Computed values

crystal	symmetry	method	result	measured
LiVO₃	P2₁/c	DD-RSH-CAM	calculated bandgap 6.57 eV	LiVO3 (C2/c): band gap 3.1 eV (powder, 295 K, diffuse reflectance)
CuSc₂InS₄	R3m	r2SCAN	theoretical density 4.02 g/cm^3; decomposition energy (negative if stable) 55 meV atom⁻¹; cohesive energy E_c 4.77 eV per atom	-